Computed values

Within HSEsol, Ba1 P2 Pb2 [#164] is found to have a computed band gap of 0.5 eV.
hafnium titanate [#59] (at 8 GPa) was studied in DFT (PBEsol), where its computed band gap equals 2.3 eV. In experiments on HfTiO4 (orthorhombic, Pbcn), the optical gap is 3.42 eV (film, annealed, indirect allowed transition, XPS Hf:Ti 0.38:0.62, optical absorption).
boron nitride [#187] was studied in non-SCC DFTB+LJ (tight binding), where its computed band gap equals 3.9 eV. Experimentally, it has an optical gap of 6.04 eV (deep-UV cryogenic micro-photoluminescence of the exciton).
Mo1 Se1 Te1 [#186] was studied in GW (G0W0 from LDA) (remark: doubtful), where its computed band gap equals 0.8 eV.
In1 N6 Sc2 Y3 [#156] was studied in DFT (PBE), where its computed band gap equals 0.5 eV.
Within HSE06@PBE, B4 Li1 Na7 O10 [#1] (-1% biaxial strain in the (001) plane) is found to have a computed band gap of 5.4 eV.
A sheet of cadmium oxide (on the lattice of SnO) was studied in hybrid DFT (HSE06), where its computed band gap equals 1.6 eV.
Within DFT (PBE), WO3 [P-421m] (+1.5% biaxial strain in the (001) plane, other dimensions held) is found to have a computed band gap of 1.6 eV. Experimentally, unstrained WO3 (monoclinic, P21/c) has a band gap of 2.8 eV.
Al1 N3 Sc2 [#119] was studied in DFT (LDA), where its computed band gap equals 1.9 eV.
Within HSE06@PBE, zinc blende boron phosphide [#216] (-3% uniaxial strain along [110]) is found to have a computed band gap of 1.6 eV. In the lab, unstrained BP (F-43m) shows a band gap of 2.1 eV.
Within HSE06@PBE, germanium carbide [#156] (-4.5% biaxial strain in the (0001) plane) is found to have a computed band gap of 2.4 eV.
tetragonal chalcocite (copper(I) sulfide) was studied in PBE0, where its computed band gap equals 2.4 eV. Measurements on Cu2S (chalcocite, orthorhombic) find a band gap of 1.2 eV (direct).
Within DFT (PBEsol), AgCu2Sn [Pmn21] (-1% biaxial strain in the (001) plane) is found to have a computed band gap of 0.0 eV.
Mo1 Nb1 Se8 W2 [#156] was studied in DFT (r2SCAN), where its computed band gap equals 0.0 eV.
Within PBE0, Sc2AlGaSiO8 [Cm] is found to have a computed band gap of 6.2 eV.
rock salt lanthanum nitride (+4.5% shear strain between [110] and [001]) was studied in HSEsol, where its computed band gap equals 0.7 eV.
Within PBE+SOC, C2 In1 V1 [#156] (P3m1 order with 20% unlike pairs) (remark: doubtful: a label or description may not fit the structure that was computed) is found to have a computed band gap of 0.0 eV.
Within DFT (PBEsol), Al2MoO6 [P-31m] is found to have a computed band gap of 1.7 eV.
Within DFT (LDA), Ga7 In1 P8 [#156] is found to have a computed band gap of 0.8 eV.
A sheet of molybdenum diselenide was studied in HSE06@PBE, where its computed band gap equals 2.1 eV.
Ba6 F1 In2 N1 [#225] (-2.4% uniaxial strain along [001]) was studied in AM05, where its computed band gap equals 0.0 eV.
Ge1 Nb1 O8 Si1 Y1 [#119] was studied in HSE06+D3(BJ), where its computed band gap equals 4.6 eV.
A sheet of Hf1 Nb1 Se3 Te1 was studied in DFT (PBEsol), where its computed band gap equals 0.0 eV.
Within optB86b-vdW, Al1 Cu2 Ni1 [#10] (+0.5% biaxial strain in the (001) plane) is found to have a computed band gap of 0.0 eV.
Within HSE06@PBE, monoclinic hafnium oxide [#14] (at 3 GPa) is found to have a computed band gap of 6.0 eV. As measured, HfO2 (monoclinic, P21/c) at ambient pressure has a band gap of 5.8 eV.
Within PW91, stishovite (silica) is found to have a computed band gap of 5.1 eV. As measured, it has an optical gap of 8.75 eV (single crystal, 290 K, optical absorption threshold).
Within DFT (PBEsol), a sheet of MgGeBr6 is found to have a computed band gap of 1.7 eV.
RbKZn2F6 [P4/mmm] was studied in HSE06@PBE, where its computed band gap equals 6.3 eV.
Within HSEsol, C5 Sb6 Se5 [#8] is found to have a computed band gap of 0.0 eV.
WMoO4 [P-3m1] was studied in DFT (r2SCAN), where its computed band gap equals 0.5 eV.
Within WC, Ti3V2N5 [R-3m] (at 15 GPa) is found to have a computed band gap of 0.0 eV.
Within hybrid DFT (HSE06), C14 Ge1 Sn1 [#115] (+0.5% biaxial strain in the (001) plane) is found to have a computed band gap of 2.8 eV.